Calculated properties

PBEsol run on NiSbSe4 (space group P2/m), +2.25% biaxial strain in the (001) plane, other dimensions held finished: average nearest-neighbour interatomic distance = 2.502 Å, shortest Ni nearest-neighbour distance = 2.443 Å, maximum distance from Ni to its first-shell neighbors = 2.466 Å
LDA run on MnNiAg2 (space group P4/mmm), on the lattice of MnNiZn2 finished: net magnetic moment μ = 0.77 Bohr magnetons per atom
PBEsol run on MnPtNi₂ (space group Pmm2, #25), +2% (001) biaxial strain finished: unit-cell parameter a = 2.754 Å, cell parameter along the b axis = 4.252 Å, c-axis length = 4.292 Å, theoretical density = 12.14 g/cm³, average nearest-neighbour interatomic distance = 2.513 Å, shortest Mn nearest-neighbour distance = 2.506 Å
PBEsol run on PbGe3 (space group Cm) finished: ⟨d_NN⟩ (Pb site, 4-fold coordination) = 2.808 Å
PBEsol run on SrHfO₃ (space group Pnma, #62), +1.2% (001) biaxial strain finished: unit-cell parameter a = 5.849 Å, cell parameter along the b axis = 8.224 Å, c-axis length = 5.684 Å, theoretical density = 7.631 g/cm³, average nearest-neighbour interatomic distance = 2.170 Å, shortest O nearest-neighbour distance = 2.080 Å [measured: SrHfO3 (Pnma): a = 5.765, b = 8.134, c = 5.752 Å (powder, neutron diffraction, on the paper's own axes); unstrained SrHfO3 (orthorhombic perovskite, Pnma): density = 7.6 g/cm³]
LAK run on Y₃Sc₄InN₈ (space group Pm, #6) finished: calculated E_g = 1.09 eV
PET-MAD-S 1.6 (machine-learned potential) run on ordered CdS₀.₅Te₀.₅ (space group P3m1, #156), P3m1 ordering, 25% unlike pairs finished: cell volume per atom = 30.0 Å³/atom
PBE+U run on Eu₂SmRu₂Ge₂ (space group Pbcm, #57) finished: unit-cell parameter a = 6.003 Å, cell parameter along the b axis = 7.868 Å, c-axis length = 13.67 Å
PBEsol run on ordered MgHf₀.₅Zr₀.₅O₃ (space group P4/mmm, #123) finished: CBM effective mass = 0.24 mₑ
PBEsol run on La₂FeAlO₆ (space group P4/mmm, #123) finished: density of states N(E) averaged over approximately E_F ± 0.2 eV = 0.252 states/eV per atom, electron spin polarization in an energy window around E_F = -57.75 %
PBE run on Ag₂CO₃ (space group C2/c, #15) (remark: without LO-TO splitting) finished: highest phonon wavenumber at q = 0 (without LO–TO splitting) = 1440 1/cm
bond-order (force field) run on sphalerite-type CdTe, +3% (111) biaxial strain finished: strain energy per atom = 12.88 meV per atom, avg. in-plane stress (+ = tension) = 1.973 GPa
LDA (VWN) run on Ga2Se2Te, sheet, on the lattice of Sb2Se2Te finished: density of states N(E) averaged over approximately E_F ± 0.2 eV = 0.809 states/eV per atom
PBE run on Y3TaO7 (space group Cmmm) (remark: doubtful) finished: CBM effective mass = 0.87 mₑ
PBEsol run on K₂NaNb₃O₉ (space group P3m1, #156) finished: E_f = -2.66 eV per atom
LAK run on Si6GeC5 (space group P31m), -3% uniaxial strain along [11-20] finished: harmonic mean of the directional hole effective masses = 0.529 mₑ
PBEsol run on NbW4 (space group C2/m) finished: E_f = -0.06 eV per atom
PBE run on ordered Sn₀.₂₅Si₀.₇₅O₂ (space group Pmm2, #25) finished: cell volume per atom = 9.2 Å³/atom
LAK run on Pd2Mg3 (space group P-3m1), on the lattice of Pd2In3 finished: density of states N(E) averaged over approximately E_F ± 0.2 eV = 0.375 states/eV per atom
PBE+D3(BJ) run on SnMgO2 (space group Pm), at 16 GPa finished: harmonic mean of the directional hole effective masses = 3.175 mₑ
PBEsol run on BaSrMgReO₆ (space group F4̄3m, #216) finished: net magnetic moment μ = 0.09 Bohr magnetons per atom
LAK run on BaPbZr₂O₆ (space group P4/mmm, #123), -0.5% (001) biaxial strain (remark: doubtful) finished: harmonic mean of the directional hole effective masses = 1.579 mₑ
PBE run on LiMnAs (space group P4/nmm, #129), +2% axial strain in the [110] direction finished: net magnetic moment μ = 0.55 Bohr magnetons per atom
PBE run on Fe₄N (space group Pm3̄m, #221) (remark: doubtful) finished: compression modulus = 224 GPa [measured: bulk modulus = 144.4 GPa (cubic, powder, 300 K, synchrotron XRD in diamond anvil cell)]
MACE-MPA-0 (machine-learned potential) run on BaSrZr2O6 (space group Amm2) finished: lowest Γ-point phonon frequency excluding acoustic modes (imaginary reported as negative) = -38.84 1/cm
PBE run on NdCr₂BAs (space group Cmcm, #63) finished: unit-cell parameter a = 3.945 Å, cell parameter along the b axis = 10.69 Å, c-axis length = 7.414 Å
PBE run on ScInAl₄N₆ (space group Cm, #8), -3% (001) biaxial strain finished: cell volume per atom = 11.5 Å³/atom
CHGNet 0.3.0+D3(BJ) (machine-learned potential) run on cubic GaSb, (111)-plane biaxial strain: -4.5%, cell clamped out of plane finished: strain energy per atom = 43.44 meV per atom, avg. in-plane stress (+ = tension) = -7.039 GPa
SevenNet-0 (machine-learned potential) run on PbGeSi₂O₈ (space group C2/m, #12) finished: Voigt–Reuss–Hill shear modulus = 99.24 GPa, Young's modulus (Voigt–Reuss–Hill average) = 260.0 GPa, ν_H = 0.310, longitudinal wave velocity of the polycrystalline aggregate = 7.473 km s⁻¹, transverse sound velocity v_t of the polycrystalline aggregate = 3.920 km s⁻¹, Debye temperature (elastic) = 607.1 K
r2SCAN run on CoPdNi₆ (space group P4/mmm, #123) finished: density of states N(E) averaged over approximately E_F ± 0.2 eV = 1.068 states/eV per atom, electron spin polarization in an energy window around E_F = -72.47 %, maximum local spin moment = 2.060 μ_B
PET-OMat-S (machine-learned potential) run on ordered Mg₀.₅Cd₀.₂₅Zn₀.₂₅Se (space group Pm, #6) (remark: without LO-TO splitting) finished: highest phonon wavenumber at q = 0 (without LO–TO splitting) = 297 1/cm
LDA run on Ta3WSi2 (space group C2), +3.6% shear strain between [001] and [010] finished: density of states N(E) averaged over approximately E_F ± 0.4 eV = 0.633 states/eV per atom